## cubic U3Ni3Sn4 in No. 220
r2SCAN results
atomic volume: 21 Å^3/atom
expt.: volume = 20.44 Å³/atom (diffraction)

## In3GaSb4 in I-42m
HSE06+D3 results
atomic volume: 32 Å^3/atom